With HSE, we obtain for B$_2$Cs$_{26}$P$_6$Te$_7$ in #147 a computed E$_g$ of 1.0 eV.

With HSE, we obtain for BaNa$_2$O$_4$Si in #121 a computed E$_g$ of 5.7 eV.

With r2SCAN+rVV10, we obtain for intermetallic HfCo$_2$Bi in #143 a computed E$_g$ of 0.0 eV.

With r2SCAN+rVV10, we obtain for As$_3$S$_6$Sc in #14 a computed E$_g$ of 1.9 eV.

With G0W0 with spin-orbit coupling, we obtain for ilmenite-type O$_3$SnTi in #148 a computed E$_g$ of 2.8 eV. In experiments on it, the band gap is 1.82 eV (powder, diffuse reflectance).

With HSE, we obtain for Cl$_2$CrH$_{12}$IN$_4$ in #12 a computed E$_g$ of 4.2 eV.

Calculations on NaFe$_4$N$_4$ (sodium iron nitride) in #164 with r²SCAN yield a computed E$_g$ of 0.0 eV.

With r2SCAN+rVV10, we obtain for LaInSe$_3$ (lanthanum indium selenide) in #62 a computed E$_g$ of 1.4 eV.

Calculations on Cm$_2$Zr$_2$O$_7$ in #227 with HSE yield a computed E$_g$ of 4.1 eV.

Calculations on Ge$_3$MoO$_8$ in #12 with HSE yield a computed E$_g$ of 1.9 eV.

With r²SCAN, we obtain for bismuth orthovanadate in #11 a computed E$_g$ of 2.5 eV.

With r2SCAN+rVV10, we obtain for SrSnO2 in Pbca a computed E$_g$ of 2.1 eV.

With r2SCAN+rVV10, we obtain for AuS$_5$SbTa in #129 a computed E$_g$ of 0.0 eV.

Calculations on AgNbF6 in Fm-3m with HSE yield a computed E$_g$ of 4.5 eV.

Calculations on MnAl3PS4 in P3m1 with HSE yield a computed E$_g$ of 0.1 eV.

With r²SCAN, we obtain for Br$_3$Cl$_6$Cu$_2$Rb$_3$ in #167 a computed E$_g$ of 0.7 eV.

With r²SCAN, we obtain for Ca$_3$RuO$_6$ (calcium ruthenium oxide) in #148 a computed E$_g$ of 0.0 eV.

Calculations on As$_2$GeSr$_5$ in #14 (no spin) with r²SCAN yield a computed E$_g$ of 0.6 eV.

Calculations on Magnéli phase tetravanadium heptoxide with r2SCAN+U yield a computed E$_g$ of 0.3 eV. As measured, it has a band gap of 0.15 eV.

Calculations on TlSnO$_3$ (thallium tin oxide) in #148 with r2SCAN+rVV10 yield a computed E$_g$ of 0.0 eV.

Calculations on aluminium titanate in #15 (no spin) with r²SCAN yield a computed E$_g$ of 2.9 eV.

Calculations on L12 Mn3Ge in Pm-3m with r²SCAN yield a computed E$_g$ of 0.0 eV. Measurements on Mn3Ge (phase not stated) find a band gap of 0 eV (a metal, no gap).

With HSE, we obtain for B$_6$LiNa$_5$O$_{12}$ in #5 a computed E$_g$ of 8.4 eV.

Calculations on KAl2TaO6 in C2/m with HSE yield a computed E$_g$ of 4.4 eV.